Hf5V4Fe11 [I4/m] by PBE => unit cell dimension a 9.527 Å, unit cell dimension c 6.020 Å
rhombohedral V2O3, at a pressure of 15 GPa by PBEsol => unit cell dimension a 4.670 Å, unit cell dimension c 14.10 Å, density ρ 5.608 g/cm^3, mean nearest-neighbour distance 1.911 Å, mean distance d_avg of the 6 nearest atoms from the V site 1.948 Å; vs lab value: V2O3 (R-3c) at ambient pressure: a = 4.942, c = 13.99 Å (diffraction); V2O3 (corundum type, R-3c) at ambient pressure: density = 4.95 g/cm³
Co2LiNaO3 [#19] by PBE+U => unit cell dimension a 6.114 Å, unit-cell parameter b 6.145 Å, unit cell dimension c 8.770 Å
ordered Sc0.75In0.25N [#12], at a pressure of 6 GPa by PBE => unit cell dimension a 10.57 Å, unit-cell parameter b 3.208 Å, unit cell dimension c 5.536 Å, density ρ 5.487 g/cm^3, mean nearest-neighbour distance 2.223 Å, shortest bond length from Sc to its first coordination sphere 2.202 Å
TaV2W3 [Cmmm] by LDA => unit cell dimension a 3.101 Å, unit-cell parameter b 4.449 Å, unit cell dimension c 12.88 Å, density ρ 15.59 g/cm^3, mean nearest-neighbour distance 2.606 Å, shortest bond length from V to its first coordination sphere 2.585 Å
YNaSi2O6 [#123], at a pressure of 4 GPa by PBEsol => unit cell dimension a 3.529 Å, unit cell dimension c 7.141 Å, density ρ 4.929 g/cm^3, mean nearest-neighbour distance 1.900 Å
CrBaO2 [#123], (001) plane strained biaxially by -3% by PBE => unit cell dimension a 3.872 Å, unit cell dimension c 4.047 Å, density ρ 6.058 g/cm^3, mean nearest-neighbour distance 2.152 Å, shortest bond length from Ba to its first coordination sphere 2.800 Å, largest Ba–ligand distance in the first coordination shell 2.800 Å
wurtzite AlN [P63mc], -0.5% uniaxial strain along [0001] by PBEsol => unit cell dimension a 3.117 Å, unit cell dimension c 4.959 Å, density ρ 3.263 g/cm^3, mean nearest-neighbour distance 1.890 Å, shortest bond length from Al to its first coordination sphere 1.890 Å, largest Al–ligand distance in the first coordination shell 1.900 Å; vs lab value: unstrained AlN (hcp, P63mc): a = 3.11, c = 4.975 Å; unstrained AlN (hexagonal, P63mc): density = 3.26 g/cm³ (theoretical)
GeIn2Te4 [#166] by PBEsol => unit cell dimension a 4.178 Å, unit cell dimension c 39.08 Å, density ρ 6.852 g/cm^3, mean nearest-neighbour distance 2.911 Å
SnPbGe2 [P-4m2] by PBE => unit cell dimension a 4.474 Å, unit cell dimension c 6.333 Å, density ρ 6.171 g/cm^3, mean nearest-neighbour distance 2.726 Å, shortest bond length from Sn to its first coordination sphere 2.711 Å, largest Sn–ligand distance in the first coordination shell 2.711 Å
Sr2Lu2MnO6 [Cmce] by PBE+U => unit cell dimension a 5.263 Å, unit-cell parameter b 22.20 Å, unit cell dimension c 5.925 Å
PbSi5C6 [P3m1], -1.2% biaxial strain in the (0001) plane by PBE => unit cell dimension a 3.157 Å, unit cell dimension c 15.93 Å, density ρ 5.071 g/cm^3, mean nearest-neighbour distance 1.908 Å, shortest bond length from Pb to its first coordination sphere 2.132 Å, largest Pb–ligand distance in the first coordination shell 2.310 Å